IrMn (P4/mmm, no. 123), (001)-plane biaxial strain: +2.4%, cell clamped out of plane
functional: LDA
magnetic moment per atom: 0.00 μB per atom

rocksalt potassium bromide (Fm-3m, no. 225)
functional: PBE+D3(BJ)
V/N: 35.3 Å³/atom
observed: volume = 35.94 Å³/atom (diffraction)

BiNbSe4 (P-6m2, no. 187)
functional: PBE+D3(BJ)
density of electronic states g(E) within roughly 0.2 eV on either side of the Fermi level: 0.845 states/eV per atom

HfTiZr2O8 (I-42m, no. 121), biaxial ε∥ = +0.75%, (001) plane
functional: r2SCAN
low-frequency dielectric constant: 37.0